Volume: theory against experiment

SbO2 (Pnna): experiment: 12.77 Å³/atom (diffraction) | calculated: r2SCAN+rVV10 13.01 Å³/atom; r2SCAN meta-GGA 13.17 Å³/atom
BaIrF6 (R-3): experiment: 14.38 Å³/atom (293 K, diffraction) | calculated: r2SCAN meta-GGA 14.31 Å³/atom; HSE06 hybrid DFT 14.99 Å³/atom
SrCo2(AsO4)2 (P-1): experiment: 12.70 Å³/atom (diffraction) | calculated: r2SCAN+U 12.85 Å³/atom; PBE+U 13.48 Å³/atom
C14H14Cl2N2O4Pt (C2/c): experiment: 10.99 Å³/atom (150 K, diffraction) | calculated: rVV10 10.66 Å³/atom; HSE06+D3 10.91 Å³/atom; r2SCAN+D3(BJ) 10.65 Å³/atom; PET-OMat-S+D3(BJ) (machine-learned potential) 10.79 Å³/atom; r2SCAN+rVV10 10.55 Å³/atom
KEu2Si4O10F (P21/c): experiment: 14.60 Å³/atom (diffraction) | calculated: r2SCAN meta-GGA 14.42 Å³/atom
Ho3CrB7 (Cmcm): experiment: 11.37 Å³/atom (diffraction) | calculated: DFT (PBE) 11.42 Å³/atom; r2SCAN meta-GGA 11.41 Å³/atom
NbCd3 (Pm-3m): experiment: 18.72 Å³/atom (diffraction) | calculated: DFT (PBE) 19.85 Å³/atom; r2SCAN meta-GGA 19.49 Å³/atom; DFT (PBEsol) 18.94 Å³/atom; DFT-LDA 18.3 Å³/atom; HSE06 hybrid DFT 19.58 Å³/atom
Nb14S5 (Pnma): experiment: 16.24 Å³/atom (diffraction) | calculated: r2SCAN+rVV10 16.33 Å³/atom; r2SCAN meta-GGA 16.45 Å³/atom; DFT (PBEsol) 16 Å³/atom